compound	space group	system	method	remark	result	lab value
tetragonal Fe1 Mo1	P4/mmm	-	MACE-MPA-0 (machine-learned potential)	-	formation energy 0.18 eV/atom	-
InGa4P2Sb3	R3m	-	revPBE+D3(BJ)	-	computed band gap 0.00 eV	-
monoclinic Au1 Br3 Cs1	C2/m	-	revTPSS	-	computed band gap 0.66 eV	Au1 Br3 Cs1 (I4/mmm): band gap 1.6 eV (optical measurement)
bismuthyl chloride	-	freestanding sheet	DFT-PBE	-	ionization potential 7.76 eV	-
tetragonal Ag3 Mg1	I4/mmm	-	DFT (LDA)	-	volume 16.3 Å³/atom	Ag3 Mg1 (Pm-3m): volume 17.34 Å³/atom (diffraction)
tetragonal I1 Li1 O4	I4_1/a	-	DFT-PBE	-	elastic constant C33 6.88 GPa; elastic constant C44 11.19 GPa; Poisson's ratio (Hill average) 0.224; longitudinal speed of sound in a polycrystal 2.733 km/s; transverse speed of sound in a polycrystal 1.630 km/s; elastic Debye temperature 218.1 K	-
cubic Pt2 Sn1 Zn1	F-43m	under an applied pressure of 16 GPa	rev-vdW-DF2	without LO-TO splitting	highest zone-center phonon 180 cm-1	-
tetragonal calcium titanium oxide	P4mm	at the lattice parameters of PbTiO3	DFT-PBE	-	computed band gap 2.21 eV	unstrained CaTiO3 (orthorhombic perovskite, Pnma): band gap 3.5 eV
trigonal ordered Hg0.125Mg0.875S0.75Te0.25	P3m1	-	DFT-PBEsol	-	density 3.357 g/cm³; mean distance to the nearest neighbour 2.492 Å; lattice constant a 4.150 Å; lattice constant c 27.14 Å; mean distance from the Mg site to its 4 nearest neighbours 2.549 Å	-
gray arsenic	R-3m	uniaxial [1-100] strain of -2.4%	PBE+D3(BJ)	-	energy relative to the unstrained cell 4.068 meV/atom; uniaxial stress, positive in tension -2.678 GPa	-
orthorhombic germanium monotelluride	-	-	r2SCAN+rVV10	-	shear modulus (Hill average) 28.83 GPa; Young's modulus (Hill average) 62.58 GPa	GeTe (R3m): shear modulus 23.4 GPa (ultrasonic pulse-echo time of flight); GeTe (rhombohedral, R3m): Young's modulus 58.5 GPa (ceramic, 300 K, derived from ultrasonic sound velocities)
hexagonal thallium bismuth sulfide	P6_3/mmc	-	DFT-PBEsol	-	computed smallest direct gap 0.354 eV	TlBiS2 (R-3m): band gap 0.4 eV